formula & symmetry & system & functional & remark & result & measured \\
\hline
ScZn2 & P6/mmm & -1% biaxial strain in the (0001) plane & HSE06 & - & volume per atom 17.4 Å³ per atom & - \\
Ba1 F1 Na1 S1 & P4/nmm & +1.2% uniaxial strain parallel to [001] & r²SCAN & - & calculated band-gap energy 3.88 eV & - \\
Mo1 Nb1 Ti2 & Fm-3m & - & r²SCAN & - & near-Fermi-level density of states (DOS, window half-width ≈ 0.2 eV) 1.803 states/eV per atom; mean carrier speed at the Fermi energy 4.011 10⁵ m/s; free-carrier plasma energy averaged over all directions 7.756 eV; bulk resistivity × MFP, directional mean 3.850 10⁻¹⁶ Ω m² & - \\
Br1 I1 Rb1 & C2/m & - & N12 & doubtful: it includes the strain energy of another functional's geometry & formation enthalpy -1.15 eV atom⁻¹ & - \\
TaNbCo4Al6 & I4/mmm & - & OFR2 & - & near-Fermi-level density of states (DOS, window half-width ≈ 0.4 eV) 0.510 states/eV per atom & - \\
Al2 In1 P2 Sb1 & I-4m2 & - & SCAN & - & volume per atom 24.8 Å³ per atom & - \\
Co4S3OCl4 & P3m1 & - & LDA & - & calculated lowest direct band-gap energy E$_{dir}$ 0.507 eV & - \\
C4 Hf1 Nb1 Si2 & P3m1 & - & r²SCAN & without LO-TO splitting & highest-frequency Γ mode without LO–TO splitting 817 cm^-1 & - \\
B2 Ca1 O6 Si1 & R-3 & - & r²SCAN & - & a-axis lattice constant 4.616 Å; c lattice constant 15.31 Å; crystallographic density D$_x$ 3.275 g/cm^3; mean nearest-neighbour distance 1.516 Å; shortest bond length from Si to its first coordination sphere 1.787 Å; longest Si–X distance (X = first-shell neighbor) 1.787 Å & - \\
Br3 I1 Rb4 & Cmmm & - & PET-MAD-S 1.6 (machine-learned potential) & - & volume per atom 44.0 Å³ per atom & - \\
Ca1 Pd1 Zn1 & Imma & - & r²SCAN & - & electrical resistivity at 300 K 18.6 μΩ cm & - \\
Ag2 Cl6 K1 Y1 & R-3 & - & PET-MAD-S 1.6 (machine-learned potential) & - & elastic stiffness coefficient c$_{44}$ 5.76 GPa; Poisson's ratio ν$_H$ in the Hill approximation 0.328; isotropic aggregate V$_P$ 2.884 km/s; transverse sound velocity v$_t$ of the polycrystalline aggregate 1.460 km/s; Debye temperature derived from elastic moduli 156.6 K & - \\
La2 Mg1 O4 & Imma & - & r2SCAN+D3(BJ)-ATM & doubtful & hole effective mass m$_h$* harmonically averaged over directions 1.426 m_e & - \\
Al2 Ga1 In5 O12 & P1 & (100) plane strained biaxially by +3%, remaining dimensions unchanged & GGA-PBEsol & - & strain energy per atom 22.41 meV atom⁻¹; mean biaxial stress (tension positive) 9.491 GPa & - \\
AuBe5-type ZrNi$_5$ & - & - & PBEsol+DMFT & - & largest paramagnetic-state d-shell local moment at long times 0.420 Bohr magnetons; maximum equal-time d-shell moment 1.035 Bohr magnetons; m*/m$_{band}$ 1.943 & - \\
Ag1 Ba1 Ga1 Zn2 & Imm2 & - & HSEsol+SOC & - & volume per atom 22.2 Å³ per atom & - \\
LaLuV2O8 & I-4m2 & -0.5% biaxial strain in the (001) plane & HSE06 & - & volume per atom 13.9 Å³ per atom & - \\
V2CuSi & P4/mmm & on the lattice of V2CuAl & LDA & doubtful & mean carrier speed at the Fermi energy 3.766 10⁵ m/s & - \\
Al8 Ni1 Pt3 & Pm-3m & - & SevenNet-0 (machine-learned potential) & - & volume per atom 17.0 Å³ per atom & - \\
Ag1 K1 O1 & P4/nmm & - & OFR2 & - & volume per atom 16.8 Å³ per atom & Ag1 K1 O1 (I-4m2): volume 22.34 Å³/atom (diffraction) \\
Al1 Cd1 Sb1 Te1 & R3m & - & LDA & - & calculated lowest direct band-gap energy E$_{dir}$ 1.084 eV & - \\
Be2 Cd1 Se2 Te4 Zn3 & C2 & - & r²SCAN & - & m$_e$* 0.16 m_e & - \\
Ca1 Co2 Sb1 Si1 & Fmm2 & - & HISS & - & volume per atom 16.6 Å³ per atom & - \\
Ag2 Cu1 S1 Se3 Si1 & Cm & - & BEEF-vdW & - & volume per atom 23.8 Å³ per atom & - \\